Computed values

LDA run on Ca2Fe2OS2F2 [No. 139] (remark: doubtful: it includes the strain energy of another functional's geometry) finished: enthalpy of formation = -2.2 eV/atom
PET-OMat-S (machine-learned potential) run on YPtAuAg [No. 119] finished: lowest zone-center optical phonon frequency (negative if imaginary) = 85.02 cm-1
TASK run on K2TlCl3 [No. 71], (100) biaxial strain, ε = +1% finished: theoretical electronic band gap = 5.9 eV
rMS-RPBEl run on Pd5Ag3 [No. 65], uniaxial strain ε = -0.8% along [010] finished: average DOS within approximately ±0.2 eV of the Fermi level = 0.822 states/eV per atom, elastic strain energy = 0.679 meV per atom, uniaxial tensile stress (negative in compression) = -0.654 GPa
PBEsol run on MgSnCu3Ag [R3m] (remark: without LO-TO splitting) finished: highest optical phonon frequency at Γ = 298 cm-1
PBEsol run on Ca2GeO4 [No. 70] finished: aggregate shear-wave velocity V_S = 3.400 km/s, Debye temperature derived from elastic moduli = 471.8 K
AM05 run on Sc2Te [No. 129] finished: bulk modulus B_0 = 59 GPa
PBEsol run on Ti3Ta6Mo2W [Immm] finished: volume per atom = 17 A^3/atom
HSE06 run on VIrSn [No. 216] finished: lowest zone-center optical phonon frequency (negative if imaginary) = 200.2 cm-1
GFN1-xTB (tight binding) run on GeSi5 [No. 119], under uniaxial strain of -3% in the [110] direction, other dimensions fixed finished: elastic strain energy = 8.238 meV per atom, uniaxial tensile stress (negative in compression) = -4.015 GPa
LDA run on BaMnP [No. 129] finished: theoretical electronic band gap = 0.0 eV
PBEsol run on MgTe [No. 160], (0001) biaxial strain, ε = +1% finished: volume per atom = 34 A^3/atom; vs observed: unstrained MgTe (P63mc): volume = 32.42 Å³/atom (diffraction)
PBEsol run on rock-salt CdSe, pressurized to 1 GPa finished: volume per atom = 22 A^3/atom; vs observed: CdSe (P63mc) at ambient pressure: volume = 28.05 Å³/atom (diffraction)
PBEsol run on Mo8SiGe3 [No. 89] finished: volume per atom = 15 A^3/atom
PBEsol run on NbNi6Cd [No. 123] (remark: without LO-TO splitting) finished: highest optical phonon frequency at Γ = 270 cm-1
r2SCAN+rVV10 run on Mo2SSe3 [No. 12] finished: volumetric mass density = 6.391 g/cm3, average nearest-neighbor distance = 2.490 Å, lattice parameter a = 14.04 Å, unit cell dimension b = 3.273 Å, c-axis lattice parameter = 11.34 Å, β (conventional cell) = 113.2 degrees